At the LDA level, HfZr₂Ag [P4/mmm, tetragonal] shows an average DOS within approximately ±0.2 eV of the Fermi level of 0.734 states/eV per atom and an avg. Fermi velocity v_F of 2.983 10⁵ m/s.
At the LDA level, Ti₂Ta₃WC₃ [P3m1, trigonal] shows an average DOS within approximately ±0.2 eV of the Fermi level of 0.623 states/eV per atom.
According to WC, 2H-YCuO2 [P63/mmc] (-1.6% biaxial strain in the (10-10) plane) has a strain energy of 6.364 meV/atom and a mean in-plane stress (negative in compression) of -4.288 GPa.
At the r2SCAN+D3(BJ) level, BiSbTe₃ [P2/m, monoclinic] (at 1.5 GPa) (remark: without LO-TO splitting) shows a highest-frequency Γ mode without LO–TO splitting of 165 cm^-1. As measured, BiSbTe3 (alloy, R-3m) at ambient pressure has a highest zone-centre phonon of 155.5 cm⁻¹ (Raman).